Simulation summary

HSE03 gives YInV2O8 (I-4) a computed widest gap near the Fermi level of 3.228 eV and a computed gap between filled and empty levels of 3.228 eV.
optB88-vdW gives the (010) surface of In2Ga2AlP5 (Imm2) (6.0 Å film) a computed band gap of 0.3 eV.
DFT-PBE gives tetragonal BaSnHf2O6 (P4/mmm) a lattice constant a of 4.167 Å, a lattice constant c of 8.330 Å, a density of 8.140 g/cm³, a mean distance to the nearest neighbour of 2.249 Å and a mean distance from Sn to its 12 nearest neighbours of 2.939 Å.
PET-OMat-S+D3(BJ) (machine-learned potential) gives rhombohedral zinc germanium nitride (R3m) an elastic constant C44 of 69.25 GPa.
DFT-HSE06 predicts that a neutral Mg-on-Si antisite in MgAl2SiO6 (P-3m1) (40-atom cell) has a computed widest gap near the Fermi level of 4.741 eV, a computed gap between filled and empty levels of 0.000 eV, a net spin moment of the cell of 1.985 μB and a largest spin moment on one atom of 0.226 μB.
SevenNet-l3i5 (machine-learned potential) predicts that monoclinic Ti2CN (C2/m) has a formation energy of -1.4 eV/atom.
DFT-PBE gives Sc substituting for Ti (next to 5 Ge, 5 Si and 4 Ti) in TiGeSi (P2) (25% Sc) a density of states within about 0.4 eV of the Fermi level of 0.448 states/eV per atom.
r2SCAN+rVV10 predicts that a sheet of monoclinic Ge2SiP3 (Cm) (1L) has an electron affinity of 3.9 eV.
DFT-PBE predicts that orthorhombic TaVO4 (Cmmm) has a net magnetic moment of 0.3 μB/atom.
DFT-PBE predicts that monoclinic AlGaPAs (Cm) has a density of 3.789 g/cm³, a mean distance to the nearest neighbour of 2.412 Å, a lattice constant a of 6.866 Å, a lattice constant b of 11.89 Å, a lattice constant c of 6.526 Å and a β of the conventional cell of 90.00 °.
Measurements on the (001) surface of Fe (Im-3m) find a work function of 4.67 eV ((001) face). r2SCAN+rVV10 predicts that the (001) surface of bcc Fe (Im-3m) (4.2 Å film) has a work function of 3.8 eV.
DFT-PBE gives rhombohedral InGaSc2O6 (R3) (remark: doubtful: it includes the strain energy of another functional's geometry) a formation energy of -2.5 eV/atom.
r2SCAN+D3(BJ) gives SnGeS2Se2 (C2/m) a hole mass (harmonic mean over directions) of 0.474 m_e.
WC predicts that a (110) film of NaBi (about 12 Å thick ({100} on the underlying cubic axes), with Ag for the outermost Na) (remark: doubtful) has a density of states within about 0.2 eV of the Fermi level of 0.562 states/eV per atom.
DFT-r2SCAN gives SrHf5 (P2/m) a lattice constant a of 6.130 Å, a lattice constant b of 3.179 Å, a lattice constant c of 7.807 Å, a density of 10.76 g/cm³, a mean distance to the nearest neighbour of 3.055 Å and a β of the conventional cell of 96.17 °.
DFT-PBE gives orthorhombic Pb3HgSeTe3(010) surface (Amm2) (18.2 Å slab) a surface energy of 0.3 J/m2.
Experiment gives CrB4 (Immm) a volume of 7.48 Å³/atom (293 K, diffraction). DFT-PBEsol gives orthorhombic chromium tetraboride (Immm) a volume of 7 Å³/atom.
PBE0 predicts that cubic Si5Ge3 (P-43m) has a computed band gap of 1.8 eV.
DFT-PBEsol predicts that orthorhombic Co3Pd (Pmmm) has a volume of 12 Å³/atom.
PBE+D3(BJ) predicts that a sheet of orthorhombic CdSn5O6 (Pmm2) (2 monolayers) has a mean distance to the nearest neighbour of 2.191 Å, a height between the outermost atoms of 7.104 Å and a mean spacing of the layers of 4.762 Å.
DFT-PBEsol predicts that orthorhombic GeSiO4(110) surface (C222_1) (5.0 Å slab) has an ionization energy of 8.5 eV.
SevenNet-0 (machine-learned potential) predicts that titanium on the vanadium site (Ti_V) in AlB2-type vanadium diboride (P6/mmm) (substitution level 1/8) has a substitution energy of -1.0 eV.
TPSS gives Ta2B (I4/mcm) a density of states within about 0.4 eV of the Fermi level of 0.443 states/eV per atom.
PBE+D3(BJ) gives monoclinic BiSbTe3 (Cm) a lattice constant a of 7.502 Å, a lattice constant b of 4.329 Å, a lattice constant c of 10.33 Å, a density of 7.283 g/cm³, a mean distance to the nearest neighbour of 3.064 Å and a mean distance from Te to its 3 nearest neighbours of 3.080 Å.
vdW-DF gives ilmenite-type LN(0001) surface (R-3) (18.5 Å slab) (remark: doubtful: it includes the strain energy of another functional's geometry) a surface energy of 0.5 J/m2.
PBE+D3(BJ) gives neutral antisite silicon on the germanium sublattice (Si_Ge) in hexagonal Ge3Si3N8 (P-6) (supercell size: 28 atoms, reference: pure elements) (remark: doubtful: it includes the strain energy of another functional's geometry) a formation energy of -2.9 eV.
DFT-r2SCAN gives orthorhombic SnGeSi2O8 (Imm2) a hole mass (harmonic mean over directions) of 1.351 m_e.
DFT (LDA) gives orthorhombic cadmium antimonide(010) surface (Pbca) (12.2 Å slab) a surface energy of 0.5 J/m2.
DFT-PBEsol gives orthorhombic ScAlN2(010) surface (Pmmn) (10.9 Å slab) a surface energy of 1.2 J/m2.
DFT-PBEsol gives the (11-20) surface of CdZnTe2 (P3m1) (8.8 Å film) a surface energy of 0.2 J/m2.
Experiment gives In2O3 (R-3c) a band gap of 3.0 eV (corundum type, approximate). PBE+D3(BJ) predicts that corundum-type indium sesquioxide has a computed widest gap near the Fermi level of 1.131 eV and a computed gap between filled and empty levels of 1.131 eV.
DFT-PBE predicts that a (010) film of HfNi (approximately 15 Å thick, with Zr on the outermost Hf sites) has a density of states within about 0.2 eV of the Fermi level of 0.735 states/eV per atom.